1. As10 Hg1 Si5 Zn4 in C2: r2SCANh static dielectric constant 12.8
2. N32 Ti1 Zn16 Zr15 in Pm: DFT-r2SCAN static dielectric constant 13.8
3. Br3 O1 Ta1 in P21/m: DFT-r2SCAN static dielectric constant 22.8
4. Al6 N7 Sc1 in P63: DFT-r2SCAN static dielectric constant 9.3
5. Ca1 Ga4 O7 in C2/c: r2SCANh static dielectric constant 9.6
6. C1 N3 P1 in I212121: DFT-HSE06 static dielectric constant 4.9
7. B1 Ba1 Cu1 Se3 in P21: DFT-HSE06 static dielectric constant 9.4
8. Ga2 In1 N3 in Cc: r2SCANh static dielectric constant 10.7
9. O6 Ta2 Ti1 in P42/mnm: r2SCAN+U, with HSE06's ε∞ static dielectric constant 34.1
10. Bi2 O5 Te1 in Aem2: r2SCAN+rVV10 static dielectric constant 31.3 [observed: static permittivity 36 (single crystal, along c, 295 K, AC dielectric measurement)]
11. Cs3 F2 O6 Sc1 Si2 in P-3m1: DFT-r2SCAN static dielectric constant 9.8
12. As4 B2 Ge1 O11 in C2: DFT-HSE06 static dielectric constant 5.2